Calculations on orthorhombic Ta3NbSiTe4 (Pbam, no. 55) with HSE06 yield a calculated energy gap of 0.00 eV. Calculations on orthorhombic La4O4Se3 (Amm2, no. 38) with r2SCANh yield a calculated energy gap of 2.43 eV. Experiment gives it an optical gap of 1.9 eV (roughly, at an unstated temperature, by diffuse reflectance). With HSE06, we obtain for HoAgSe2 (P-421m) (remark: 4f levels left out) a calculated energy gap of 1.83 eV. With r2SCAN+U, we obtain for tetragonal MnAu2O4 (I4_1/a, no. 88) a calculated energy gap of 1.22 eV.